First-principles data

When t-O2Zr is calculated with GW (G₀W₀@PBE), the calculated smallest valence-to-conduction band gap at the same k-point is 5.667 eV. In experiments on O2Zr (tetragonal, P42/nmc), the smallest direct gap is 5.87 eV (film, nanostructure, 5 nm layers in Al2O3 nanolaminate, Al2O3 absorption subtracted, optical transmission and reflection).

When phenacite-type Ge3N4 is calculated with DFT (PBE), the CBM effective mass is 0.25 mₑ.

When BGaN2 (space group P-6m2, No. 187) is calculated with GW (G₀W₀@PBE), the calculated band gap Eg is 2.6 eV.

We ran LAK on Al2InN6Sc3 (space group P1, No. 1) (P1 ordered phase) and found that its harmonic average of the effective mass of holes over crystal directions is 0.648 mₑ.

When Ba2O6ScTa (space group P4/mmm, No. 123) is calculated with SevenNet-0 (machine-learned potential), the elastic stiffness c44 is 83.47 GPa, the Voigt-Reuss-Hill Poisson ratio ν_VRH is 0.242, the longitudinal acoustic velocity (polycrystalline average) is 6.104 km s⁻¹, the vt (polycrystal) is 3.561 km s⁻¹ and the Debye temperature from elastic constants is 483.0 K.

When Cu2S4SnTl2 (space group Ibam, No. 72) is calculated with DFT (PBE), the E_form is -0.3 eV atom⁻¹.

We ran PET-OMat-S (machine-learned potential) on PtSe (space group P4_2/mmc, No. 131) and found that its mean atomic volume is 22 Å^3/atom.

When Heusler Co2MnSb (space group Fm-3m, No. 225) is calculated with DFT (PBE), the mean atomic volume is 14 Å^3/atom.

We ran DFT (PBEsol) on ClNNi2 (space group P-4m2, No. 115) and found that its lattice parameter a is 2.924 Å, its c is 5.813 Å, its crystal density is 5.574 g/cc and its average distance from each atom to its closest neighbor is 1.959 Å.

We ran PET-OMat-S (machine-learned potential) on Ti3C2Sn MAX phase (space group P63/mmc) and found that its E_form is -0.8 eV atom⁻¹.

When a sheet of C (-0.8% biaxial strain in its plane) is calculated with AM05 (remark: without LO-TO splitting), the top zone-centre optical mode is 1670 1/cm.

We ran PET-OMAD-S (machine-learned potential) on ordered Sn0.5Ge1.5SiN4 (space group Pm, No. 6) and found that its minimum optical phonon frequency ω_min at the Γ point (imaginary modes negative) is 93.36 1/cm.

When ordered CuCl0.75Br0.25 (space group P3m1, No. 156) (uniaxial strain ∥ [1-100]: -1.2%) is calculated with DFT (PBEsol), the calculated smallest valence-to-conduction band gap at the same k-point is 0.525 eV.

We ran MACE-MPA-0 (machine-learned potential) on Nb3O8Ti (space group Cmmm, No. 65) (uniaxial strain ∥ [010]: -4.5%) and found that its strain-induced change in total energy is 25.20 meV per atom and its uniaxial tensile stress (negative in compression) is -14.42 GPa.

We ran revPBE on rock-salt CeS (using the LaS cell parameters) (remark: doubtful) and found that its electronic density of states near the Fermi level (within about 0.2 eV) is 3.621 states/eV per atom and its electron spin polarization in an energy window around EF is 75.52 %.

We ran DFT (PBE) on C6Cs2LiMnN6 (space group Fm-3m, No. 225) (uniaxial strain ∥ [110]: -1%) and found that its mean atomic volume is 19 Å^3/atom. Measurements on unstrained C6Cs2LiMnN6 (Fm-3m) find a volume of 18.96 Å³/atom (diffraction).